r2SCAN+rVV10 with independent particles and HSE06's gap, at 589 nm predicts that orthorhombic NaCuS (Pnma) has a birefringence at 589 nm, if that lies below the direct gap of 0.666 and a refractive index at 589 nm, if that lies below the direct gap of 2.29. r2SCAN+U predicts that rhombohedral In₃CrO₆ (R3) has a density of 6.65 g/cm³ and an energy above competing phases of 42 meV/atom. GGA-PBEsol predicts that Er3AuGeS7 (P63) (remark: 4f moments left out) has a net moment of 0.0 μB/atom. GGA-PBEsol gives hexagonal TiMoB₄ (P6/mmm) a net moment of 0.0 μB/atom. r2SCAN with spin-orbit coupling predicts that cubic TaIrSn (F-43m) has a band gap with spin-orbit coupling in r2SCAN of 1.10 eV. Experiment gives it an optical gap of 2.4 eV (diffuse reflectance). GGA-PBEsol predicts that cubic ZnGa₃As₄ (P-43m) has a mean linear thermal expansion at 300 K in the full quasi-harmonic approximation by PBEsol of 7.1 10⁻⁶/K and a share of the other modes' expansion at 300 K that stiffening modes cancel, by PBEsol of 22 %. r2SCAN+rVV10 predicts that tetragonal Rb₂MgBr₄ (I4/mmm) has a density of 3.66 g/cm³, an energy above competing phases of 8 meV/atom and a cohesive energy of 3.23 eV/atom. G0W0 with spin-orbit coupling gives orthorhombic lithium calcium germanate (Li₂CaGeO₄) (Pmn2₁) a calculated band gap of 7.2 eV. r2SCAN meta-GGA gives monoclinic LiTi₃N₄ (C2/m) an energy of formation of -1.7 eV/atom. r2SCAN+rVV10 gives Lu2IrH3 (Immm) an energy of formation of -0.8 eV/atom. r2SCAN meta-GGA predicts that B2 LuIr (Pm-3m) has a volume of 19 Å³/atom. Measurements on LuIr (Pm-3m) find a volume of 18.46 Å³/atom (diffraction). r2SCAN+rVV10 predicts that rhombohedral NaTa₃S₆ (R32) has a volume of 21 Å³/atom. PBEsol, from the optical spectrum gives B2 YCu (wavelength: 555, thickness: 10) a plasma energy of the free electrons of 5.23 eV. r2SCAN meta-GGA gives CaGaAlS4 (I-4) (remark: without LO-TO splitting) a top optical phonon of 473 cm-1. HSE06 hybrid DFT gives rhombohedral Cs₂KSbF₆ (R3m) a calculated band gap of 5.5 eV. r2SCAN meta-GGA gives hexagonal Hf₂Zr₃NiBi₃ (P6₃/mcm) a net moment of 0.0 μB/atom.